Simulation summary

| compound | space group | measured | method | volume per atom [Å^3/atom] |
|---|---|---|---|---|
| tetragonal lead titanate | P4mm, #99 | volume 12.63 Å³/atom (diffraction) | DFT-PBE | 14.1 |